According to DFT (r2SCAN), NiPd4Au6 (No. 12) has a ρ of 15.72 g/cm³, a cohesive energy per atom of 3.84 eV per atom and a DOS at EF of 0.437 per eV per atom.

According to DFT (r2SCAN), Co2Be (No. 140) has a magnetic moment per atom of 1.06 Bohr magnetons per atom.

At the DFT (r2SCAN) level, Y2ZrBi2Se (No. 194) shows a ρ of 7.72 g/cm³, an E_compound − E_competing phases of 133 meV atom⁻¹, a cohesive energy per atom of 4.64 eV per atom and a DOS at EF of 0.38 per eV per atom.

At the r²SCAN+rVV10 level, chromium antimony triselenide (No. 62) shows a maximum local magnetic moment of 2.91 Bohr magnetons, a net magnetization of 0.30 T and a ferromagnetic stabilization energy relative to the lowest competing magnetic order of 2 meV per magnetic atom. When it is measured, the net moment is 0.6 μB/atom (at 1.8 K, by magnetometry, on a polycrystal).

At the r²SCAN+U level, HfTi3O5 (No. 44) shows a ρ of 5.97 g/cm³, an E_compound − E_competing phases of 182 meV atom⁻¹ and a DOS at EF of 0.14 per eV per atom.

At the r²SCAN+U level, SrLaFeMoO6 (P21/m) shows a ρ of 6.26 g/cm³ and an E_compound − E_competing phases of 22 meV atom⁻¹.

According to r²SCAN+rVV10, ZnGaPO (No. 186) has a ρ of 4.70 g/cm³, an E_compound − E_competing phases of 203 meV atom⁻¹, a cohesive energy per atom of 3.69 eV per atom and a DOS at EF of 0.06 per eV per atom.

At the DFT (r2SCAN) level, CsMgMnBi2 (P42/mmc) shows a formation energy from the elements of -0.38 eV per atom.

According to G0W0 from HSE06 with spin-orbit coupling, LiTa3N4 (Pmma) (start: HSE06) has a class margin from G₀W₀ quasiparticle energies of 0.46 eV, a signed inversion gap at the G0W0 level (negative when bands are inverted) of -1.32 eV and a lasting inversion energy from one-shot GW of -0.46 eV.

At the DFT (r2SCAN) level, CoSi (P21/c) shows a volume of 10.5 Å³/atom.

At the r²SCAN+rVV10 level, LiFeSe2 (No. 122) shows a ρ of 4.05 g/cm³, an E_compound − E_competing phases of 3 meV atom⁻¹ and a cohesive energy per atom of 3.75 eV per atom.

According to PET-MAD, harmonic, on a structure that the potential relaxed and DFT didn't, Ag2PtMoTe6 (No. 143) has a lowest zone-center optical phonon frequency (MLIP, imaginary shown as negative) of 1 cm-1, a maximum phonon frequency at Γ from a machine-learned interatomic potential (no NAC) of 286 cm-1, a lowest phonon frequency at cell-doubling wavevectors from a machine-learning potential (negative if imaginary) of -1 cm-1 and a MLIP maximum phonon frequency of 286 cm-1.

At the r²SCAN+rVV10 level, Na2Cd3S6 (No. 1) shows a volume of 23.1 Å³/atom.

According to r²SCAN+rVV10, CeScCdH7 (No. 71) has a ρ of 4.93 g/cm³, an E_compound − E_competing phases of 128 meV atom⁻¹ and a cohesive energy per atom of 3.01 eV per atom.

According to r²SCAN+rVV10, TlInO4H2 (No. 166) has a volume of 11.3 Å³/atom.

According to DFT (r2SCAN), the (104) AgAuSe2 surface (No. 131) has a workfunction of 5.14 eV.